Simulation summary

According to HISS, monoclinic hafnium vanadium nitride Hf3V4N7 [#12] (on the lattice of Hf3Nb4N7) has a D(E) averaged from about 0.4 eV below to about 0.4 eV above EF of 0.096 states/eV per atom.

According to TASK, Ni2GeSe4 [Fd-3m] has a D(E) averaged from about 0.4 eV below to about 0.4 eV above EF of 0.663 states/eV per atom.

At the DFT-HSE06 level, triclinic Ag2CdZn3Ga2S8 [#1] (at 6 GPa) shows a longest Ag–X distance (X = first-shell neighbor) of 2.502 Å and a volume change of -7.107 %.

At the MACE-MPA-0 (machine-learned potential) level, monoclinic K4Pt2Te3Se [#8] (+1.6% biaxial strain in the (100) plane) shows an atomic volume of 32.9 Å^3/atom.

According to DFT-PBEsol, rhombohedral yttrium manganese zirconium sulfide Y2MnZrS6 [#146] (spins parallel) has a largest atomic spin magnetic moment of 4.157 Bohr magnetons.

At the BEEF-vdW level, cubic Sr2CdSeO6 [#225] shows a formation energy per atom of -1.73 eV per atom.

As measured, unstrained SiC (phase not stated) has a refractive index of 2.68 (average). According to DFT-r2SCAN, trigonal SiC (silicon carbide) [#156] (+1% uniaxial strain along [1-100]) has an onset energy of strong light absorption (abs. coeff. 10/μm) of 5.090 eV, a reflectivity R(λ = 589 nm) of 20.41 %, a real part of the complex refractive index at 589 nm of 2.648, an extinction coefficient κ (λ = 589 nm) of 0.000, a real part of the complex refractive index at 193 nm of 3.939 and an extinction coefficient κ (λ = 193 nm) of 1.204.

At the DFT (LDA) level, tetragonal Y-Hg-Al compound YHg2Al2 [#139] shows a D(E) averaged from about 0.2 eV below to about 0.2 eV above EF of 0.260 states/eV per atom.

At the HISS level, monoclinic C4H7I2NS2 [#9] (remark: doubtful) shows an electron band mass of 9.24 m0.

According to DFT-HSE06, trigonal lithium sodium tantalum oxide Li2NaTa3O9 [#164] has a calculated smallest valence-to-conduction band gap at the same k-point of 3.871 eV.

According to PET-MAD-S 1.6 (machine-learned potential), MgPd5Cd2 [I4/mmm] has a bulk modulus B of 120 GPa.

At the r2SCAN+rVV10 level, orthorhombic rhenium hafnium selenide ReHfSe4 [#65] shows a D(E) averaged from about 0.2 eV below to about 0.2 eV above EF of 0.499 states/eV per atom, a spin polarization ratio near the Fermi energy of -12.32 % and a largest atomic spin magnetic moment of 1.476 Bohr magnetons.

At the DFT-PBEsol level, cubic Pu-Cd compound PuCd3 [#221] (remark: not the ground state) shows a D_calc of 10.04 g/cm^3, a mean nearest-neighbor separation of 3.239 Å, a unit-cell parameter a of 4.581 Å and an average distance from the Cd site to its 12 nearest neighbors of 3.239 Å.

As measured, C8H12N4 (P-1) at ambient pressure has a volume of 9.86 Å³/atom (183 K, diffraction). According to r2SCAN+D3(BJ), triclinic C8H12N4 [#2] (at 2 GPa) has an atomic volume of 8.1 Å^3/atom.

At the LDA (VWN) level, tetragonal Fe-Rh-Au compound FeRhAu [#129] shows a magnetic moment of 0.94 μB per atom.

According to DFT-r2SCAN, trigonal silver aluminum gallium sulfide Ag3AlGa2S6 [#159] (+2.4% uniaxial strain along [11-20]) has a hole effective mass (harmonic mean over directions) of 0.734 m0, a strain-induced change in total energy of 1.684 meV/atom and a uniaxial stress σ (positive in tension) of 0.982 GPa.

At the DFT-r2SCAN level, tetragonal cadmium gallium tin arsenide CdGa2SnAs4 [#121] shows a GH of 34.31 GPa, an isotropic Young's modulus in the Voigt–Reuss–Hill (VRH) scheme of 87.07 GPa, a stiffness matrix element C11 of 93.22 GPa, a stiffness matrix element C12 of 47.20 GPa and a stiffness matrix element C13 of 47.37 GPa.

At the DFT-r2SCAN level, hexagonal Sc-Al-Ga compound ScAl2Ga6 [#191] shows a reflectivity R(λ = 589 nm) of 82.65 %, an extinction coefficient κ (λ = 589 nm) of 6.483, a real part of the complex refractive index at 193 nm of 0.271 and an extinction coefficient κ (λ = 193 nm) of 2.337.

According to DFT (LDA), monoclinic V-Ag compound VAg4 [#12] has a magnetic moment of 0.00 μB per atom.

According to MACE-MPA-0 (machine-learned potential), WMoC [Pca21] (+1.6% uniaxial strain along [001]) has an atomic volume of 12.6 Å^3/atom.

When unstrained AlAs (zinc blende, F-43m) is measured, the band gap is 2.2 eV (300 K). At the rVV10 level, WZ aluminum arsenide (+2% uniaxial strain along [0001], other dimensions held) shows a calculated band gap of 1.28 eV.

According to DFT-r2SCAN, tetragonal scandium manganese silver carbide Sc2MnAgC [#123] (+0.75% shear strain between [001] and [110]) has a mean nearest-neighbor separation of 2.296 Å, a d_min(Mn–first shell) of 1.950 Å and a longest Mn–X distance (X = first-shell neighbor) of 1.950 Å.

In experiments on C2H2N6O4 (P21/c), the volume is 11.47 Å³/atom (293 K, diffraction). According to BEEF-vdW, C2H2N6O4 [P21/c] has an atomic volume of 12.1 Å^3/atom.

According to GFN1-xTB (tight binding), tetragonal Nb-Cu compound Nb7Cu [#139] has a GH of 34.00 GPa, an isotropic Young's modulus in the Voigt–Reuss–Hill (VRH) scheme of 91.37 GPa, a stiffness matrix element C11 of 154.2 GPa, a stiffness matrix element C12 of 54.51 GPa, a stiffness matrix element C13 of 83.65 GPa and a stiffness matrix element C33 of 124.0 GPa.